First-principles data

formula, symmetry, theory, volume [Å³/atom], experimental value
Zr3TiPt2, "Fd-3m, No. 227", r2SCAN, 19.3, -
Zr2Co3Be, "R-3m, No. 166", r2SCAN, 13.6, -
LiGaSiO4, "I212121, No. 24", r2SCAN, 10.6, LiGaSiO4 (R3): volume 11.64 Å³/atom (diffraction)
KFe2F6, Imm2, r²SCAN+U, 14.2, -
CsRbTe, "P4/nmm, No. 129", PBE, 52.1, -
TlCu2VS4, I-4, r2SCAN, 26.7, -
LiCrHfO4, "Imma, No. 74", r2SCAN, 11.3, -
KMn3O6, "Cmcm, No. 63", PBE, 14.6, -
Li2PdF6, "P-31m, No. 162", r²SCAN+rVV10, 11.2, Li2PdF6 (P21/c): volume 10.73 Å³/atom (diffraction)
BiSeCl (bismuth selenide chloride), "Pnma, No. 62", r²SCAN+rVV10, 27.9, -
HBO2 (metaboric acid), "Cc, No. 9", r2SCAN, 6.9, HBO2 (P21/c): volume 8.87 Å³/atom (diffraction)
MnCN2 (manganese(II) carbodiimide), "P63/mmc, No. 194", HSE06, 11.6, -